Calculated properties

| crystal | symmetry | case | method | remark | result | expt. |
|---|---|---|---|---|---|---|
| beta-CrPO4 | - | +3% biaxial strain in (001), no Poisson relaxation | rSCAN | not the ground state | maximum site-projected spin moment 2.873 Bohr magnetons | unstrained CrPO4 (Cmcm): ordered moment = 2.55 μB (for Cr, 5 K, powder neutron diffraction) |
| ilmenite-type MnTiO3 | - | - | AM05 | - | maximum site-projected spin moment 4.246 Bohr magnetons | ordered moment = 4.55 μB (for Mn, at 4.2 K, by neutron diffraction) |
| Sr2LaFeO6 | R-3, #148 | - | MS2 | - | maximum site-projected spin moment 2.439 Bohr magnetons | - |
| Mn6CBi4 | P63/mmc, #194 | - | DFT-PBE | - | maximum site-projected spin moment 3.140 Bohr magnetons | - |
| AgCrSe2 | R3m, #160 | +1% biaxial strain in (0001), no Poisson relaxation | PBE+U | - | maximum site-projected spin moment 3.423 Bohr magnetons; E_strain 1.568 meV atom⁻¹; mean in-plane stress σ∥ (positive = tensile) 1.151 GPa | unstrained AgCrSe2 (layered R3m, ordered Ag): ordered moment = 2.58 μB (for Cr, 1.5 K, neutron powder diffraction) |
| Mo4Mn2TlO17 | P-3m1, #164 | - | PBE+U | - | maximum site-projected spin moment 2.820 Bohr magnetons | - |
| CuPtCrF6 | P-31c, #163 | - | PBE+U | - | maximum site-projected spin moment 3.010 Bohr magnetons | - |
| Co3TeO6 | R3, #146 | - | hybrid DFT (HSE06) | not the ground state | maximum site-projected spin moment 2.599 Bohr magnetons | ordered moment = 2.87 μB (for Co, 1.5 K, neutron powder diffraction) |
| HfTi2VO8 | Pm | - | r²SCAN+D3(BJ)-ATM | - | maximum site-projected spin moment 0.783 Bohr magnetons | - |
| LiZnCoF6 | P42nm, #102 | - | DFT (r2SCAN) | - | maximum site-projected spin moment 3.240 Bohr magnetons | - |
| BiMnS3 | C2/m | +2.25% biaxial strain in the (010) plane | rev-vdW-DF2 | - | maximum site-projected spin moment 2.591 Bohr magnetons; E_strain 3.142 meV atom⁻¹; mean in-plane stress σ∥ (positive = tensile) 1.110 GPa | - |
| FeZn7Ge4O16 | P-1, #2 | - | DFT (r2SCAN) | - | maximum site-projected spin moment 3.690 Bohr magnetons | - |